Q: What does DFT-PBEsol give for a rock-salt nickel(II) oxide(110) slab (7.3 Å film) (remark: not the ground state; doubtful)?
A: The net moment is 0.31 μB per atom.

Q: What does PBE+D3(BJ) give for Zn2PBr (P3m1)?
A: The lattice constant a is 3.981 Å, the lattice constant c is 6.823 Å, the density is 4.285 g/cm³, the mean distance to the nearest neighbour is 2.365 Å and the mean distance from Br to its 3 nearest neighbours is 2.646 Å.

Q: What does DFT (LDA) give for the (100) surface of K2HgO2 (I4/mmm) (7.8 Å film) (remark: doubtful: it includes the strain energy of another functional's geometry)?
A: The surface energy is 0.45 J/m².

Q: What does PET-OMAD-S (machine-learned potential) give for a cesium lead bromide(100) slab (I4/mcm) (8.1 Å film)?
A: The surface energy is 0.11 J/m².

Q: What does DFT-PBEsol give for a ReSTe(001) slab (F-43m) (15.0 Å film)?
A: The mean distance to the nearest neighbour is 2.466 Å, the distance between the film's outermost nuclei is 13.20 Å and the shortest distance between two atoms is 2.273 Å.

Task: estimate the DFT-PBE result for an As dopant on a Si site (next to 1 Pd, 3 Pt and 5 Ti) in Ti2PtPdSi2 (Pmn21) (1 in 8).
Answer: lattice constant a 3.821 Å, lattice constant b 6.367 Å, lattice constant c 7.438 Å, mean distance from the doped site to its 9 nearest neighbours 2.639 Å and change in volume per atom 0.856 %

Task: estimate the DFT-PBE result for a Mo dopant on a Ru site in Ru2RhCoAl4 (P4/mmm) (25% Mo).
Answer: density of states within about 0.4 eV of the Fermi level 0.558 states/eV per atom, spin polarisation near the Fermi level -8.46 %, net spin moment of the cell 2.092 μB and largest spin moment on one atom 0.973 μB

Task: estimate the PBE0@PBE result for a t-hafnia(100) slab (10.8 Å film).
Answer: ionization potential 7.49 eV

Q: What does DFT-PBEsol give for the neutral Zn vacancy (site 4 of 5) in MgZn5S3Se3 (P3m1) (36-atom cell, from the pure elements)?
A: The defect formation energy is 3.50 eV.

In the lab, GaSb (F-43m) shows a bulk modulus of 57 GPa.
Q: What does PET-MAD-S 1.6 (machine-learned potential) give for zinc-blende GaSb (F-43m)?
A: The bulk modulus is 48 GPa.

Measurements on NiS2 (Pa-3) find a volume of 15.33 Å³/atom (diffraction).
Q: What does PET-OMat-S (machine-learned potential) give for pyrite-type nickel disulfide?
A: The volume is 14.8 Å³ per atom.

Q: What does PET-MAD-S 1.6 (machine-learned potential) give for AlB2N3 (P3m1)?
A: The energy of formation is -1.11 eV per atom.

Q: What does LAK give for a Te dopant on a Sb site in Al4P2AsSb (R3m) (1 in 4) (remark: doubtful: it includes the strain energy of another functional's geometry)?
A: The substitution energy is 0.55 eV.

Task: estimate the optB88-vdW result for an Ag dopant on a Ni site in Hf2PtNiGe2 (P-4m2) (1 in 4).
Answer: computed widest gap near the Fermi level 0.269 eV and computed gap between filled and empty levels 0.000 eV

Task: estimate the PBE+D4 result for a cubic rubidium sulfide(111) slab (13.6 Å film) (remark: doubtful: it includes the strain energy of another functional's geometry).
Answer: surface energy 0.16 J/m²

Task: estimate the PET-OMAD-S (machine-learned potential) result for Ga2CS (R3m).
Answer: volume 15.8 Å³ per atom

Q: What does DFT-PBE give for SrHfNb2O8 (Cm) (remark: doubtful)?
A: The hole mass (harmonic mean over directions) is 3.324 m_e.

Task: estimate the DFT-r2SCAN result for the (11-20) surface of AgSbTe2 (R-3m) (8.7 Å film) (remark: doubtful: it includes the strain energy of another functional's geometry).
Answer: surface energy 0.31 J/m²

Task: estimate the r²SCAN+D4 result for a Th2CeO6(001) slab (Immm) (17.5 Å film).
Answer: surface energy 1.53 J/m²

Task: estimate the DFT-PBEsol result for the neutral Pd vacancy in PdSeS (Pca21) (24-atom cell).
Answer: mean outward shift of the defect site's first shell of neighbours 0.081 Å and largest shift of a host atom 0.263 Å

Task: estimate the MACE-MPA-0 (machine-learned potential) result for MgZnO2 (C2/m).
Answer: energy of formation -2.13 eV per atom

Q: What does DFT-r2SCAN give for a Cl dopant on a Te site in PbCdSeTe (R3m) (14.3% Cl)?
A: The lattice constant a is 4.310 Å, the lattice constant c is 21.29 Å, the mean distance from the doped site to its 6 nearest neighbours is 3.171 Å and the change in volume per atom is -0.489 %.

Q: What does EAM (force field) give for a TiMoAl4(100) slab (P2/m) (6.1 Å film)?
A: The surface energy is 1.47 J/m².

Experiment gives LiGaO2 (Pna21) a band gap of 5.6 eV (powder, optical band gap).
Task: estimate the DFT-HSE06 result for α-lithium gallate.
Answer: computed band gap 5.83 eV

Task: estimate the PBE+U+D3(BJ) result for a Cu4OS(110) slab (P-43m) (6.4 Å film).
Answer: computed smallest direct gap 1.148 eV

Q: What does DFT-PBEsol give for a neutral Ag-on-Al antisite (next to 3 Ag and 9 Al) in AgAl6 (C2/m) (28-atom cell, Al-rich)?
A: The defect formation energy is -0.19 eV.

Q: What does DFT-PBEsol give for a GaAlSb2(11-20) slab (R3m) (6.5 Å film)?
A: The mean distance to the nearest neighbour is 2.655 Å, the distance between the film's outermost nuclei is 4.905 Å and the shortest distance between two atoms is 2.641 Å.

Q: What does vdW-DF give for an α-tungsten monoboride(110) slab (I41/amd) (5.5 Å film) (remark: doubtful: it includes the strain energy of another functional's geometry)?
A: The surface energy is 2.29 J/m².

Q: What does DFT-r2SCAN give for a Ni2Cu5(001) slab (C2/m) (14.9 Å film)?
A: The density of states within about 0.2 eV of the Fermi level is 0.586 states/eV per atom.

Task: estimate the r²SCAN+D3(BJ) result for a sheet of BiSbTe3 (C2/m) (2 layers).
Answer: electron affinity 4.29 eV

Task: estimate the DFT-PBE result for In4AlPAs4 (Cm).
Answer: volume 27.8 Å³ per atom

Q: What does DFT-PBEsol give for Mo3WSi8 (Immm) (remark: without LO-TO splitting)?
A: The top optical phonon is 436 cm⁻¹.